Computed values

Crystal, Space group, System, Functional, Remark, Result, experimental value
Ge2Si3C3Sn2, R3m, -, DFT-LDA, -, ΔHf 0.48 eV per atom, -
orthorhombic RuMoSr₂Ba₂O₈, "Amm2, No. 38", -1% (001) biaxial strain, GGA-PBE, -, d_max from Mo to its first coordination shell 2.089 angstrom; strain perpendicular to the (001) plane 0.686 %, -
Cr2CN, R-3m, spins ferromagnetic, GGA-PBE, -, average volume per atom 8.7 Å^3/atom, -
Pb3SnSe4, Cmmm, -, DFT-LDA, -, GH 34.30 GPa; Hill Young's modulus EH 86.27 GPa; Poisson's ratio (Voigt–Reuss–Hill average) 0.258; longitudinal sound speed in the polycrystalline material 3.574 km/s; transverse elastic wave velocity in the polycrystal 2.042 km/s; θD from elastic constants 226.2 K, -
MgZn2O3, R3, -, GW (G0W0@PBEsol), -, "computed direct gap Eg,dir 2.932 eV", "MgZn2O3 (alloy, P63mc): band gap = 3.99 eV (film, optical transmission)"
GaAs, P63/mmc, -, r²SCAN, -, ΔHf 0.00 eV per atom, GaAs (F-43m): formation enthalpy = -0.369 eV/atom (298 K)
rhombohedral YKS₂, "R3̄m, No. 166", "ε = +1.5% along [112̄0], all other strain components zero", GGA-PBEsol, -, harmonic average of the effective mass of holes over crystal directions 0.544 m_e; E_strained − E_unstrained 1.552 meV/atom; uniaxial stress σ (positive in tension) 1.392 GPa, -
hexagonal ReAsBr, "P6̄m2, No. 187", at the lattice parameters of RePBr, PBE+rVV10L, -, mean density of states in a window of roughly ±0.2 eV centred on EF 0.925 states/eV per atom; spin polarization near the Fermi level 13.79 %; maximum atom-resolved spin moment 0.557 Bohr magnetons, -
MgO, P42/mnm, -, r²SCAN, -, stiffness matrix element C33 218.6 GPa; stiffness matrix element C44 48.63 GPa; Poisson's ratio (Voigt–Reuss–Hill average) 0.344, "MgO (Fm-3m): Poisson's ratio = 0.18 (295 K, Voigt-Reuss-Hill average of measured elastic constants)"
diamond cubic tin, -, -, r²SCAN, -, empirical-model Hv 3.822 GPa; longitudinal sound speed in the polycrystalline material 3.724 km/s; transverse elastic wave velocity in the polycrystal 2.131 km/s; θD from elastic constants 214.7 K, "Debye temperature = 210 K (gray, calorimetric, low-temperature limit); Sn (bct, I41/amd): Vickers hardness = 5 kgf/mm², or 0.049 GPa (annealed); Sn (phase not stated): longitudinal speed of sound = 3.32 km/s (bulk (plate) velocity); Sn (β-Sn (white), I41/amd): transverse speed of sound = 1650 m/s (293 K)"
inverse perovskite strontium lithium hydride, -, -, GGA-PBEsol, -, "theoretical density 3.033 g/cm^3; nearest-neighbor distance averaged over all atoms 2.039 angstrom; unit-cell edge length a 3.766 angstrom; ⟨dNN⟩ (Sr site, 12-fold coordination) 2.663 angstrom", "density = 2.877 g/cm³ (perovskite, X-ray powder diffraction), a = 3.833 Å"
hexagonal Ga₂SeS, "P6̄m2, No. 187", -, HSE06@PBE, -, computed E_gap 1.82 eV, -
orthorhombic NbTa₂VO₈, "Cmm2, No. 35", +2% (001) biaxial strain, DFT-LDA, -, mean density of states in a window of roughly ±0.4 eV centred on EF 0.432 states/eV per atom; spin polarization near the Fermi level 23.41 %; maximum atom-resolved spin moment 1.891 Bohr magnetons, -
orthorhombic Cr₂MoGe₆, "C222, No. 21", -, GGA-PBE, -, ΔHf 0.04 eV per atom, -
Ga5PSb4, P4/mmm, at 6 GPa, GGA-PBEsol, doubtful, mean density of states in a window of roughly ±0.2 eV centred on EF 0.431 states/eV per atom, -
trigonal Ti₂ZrN₃, "P3̄m1, No. 164", under 2.5 GPa pressure, DFT-LDA, -, average volume per atom 9.8 Å^3/atom, -
cubic AgRu₂Ta, "Fm3̄m, No. 225", under 15 GPa pressure, GGA-PBE, -, average volume per atom 14.8 Å^3/atom, -
PbSi7C8, P3m1, "+1.5% uniaxial strain along [0001], other dimensions held", GFN1-xTB (tight binding), -, E_strained − E_unstrained 3.362 meV/atom; uniaxial stress σ (positive in tension) 5.953 GPa, -
WZ indium phosphide, -, under 0.5 GPa pressure, GGA-PBE, -, lowest q = 0 optical phonon frequency ν_opt (minus sign if imaginary) 53.44 cm^-1, -
SnGeSeTe, R3m, -, GGA-PBE, without LO-TO splitting, highest optical phonon frequency at Γ 165 cm^-1, -
monoclinic Mo₂WTaP₄, "Cm, No. 8", -2% (100) biaxial strain, GGA-PBE, -, average volume per atom 14.5 Å^3/atom, -
Ge2SbGaTe5, P3m1, -, GGA-PBE, -, mean density of states in a window of roughly ±0.2 eV centred on EF 0.286 states/eV per atom, -
Sn₂SeS₃, -, "2D form, in-plane strain: +0.75%, biaxial", PET-OMat-S (machine-learned potential), -, "E_strained − E_unstrained 1.095 meV/atom; average in-plane stress σ2D (+ tensile, − compressive) 0.576 N/m", -
monoclinic Zn₂As₃I, "C2/c, No. 15", uniaxial [010] strain of -1.5%, PBE+D3, -, average volume per atom 23.6 Å^3/atom, -